Simulation summary

## K2TeBrF6 (Fm-3m, No. 225)
SevenNet-0 (machine-learned potential) results
volume: 23.7 Å³ per atom

## NiCo3Si4 (R3, No. 146)
PBE results
volume: 11.0 Å³ per atom

## Ta2Nb2VN5 (Imm2), at 2 GPa
PBEsol results
volume: 10.1 Å³ per atom

## fluorite-type CoSi2 (Fm-3m)
LDA results
volume: 12.3 Å³ per atom
experiment: volume 12.87 Å³/atom (diffraction)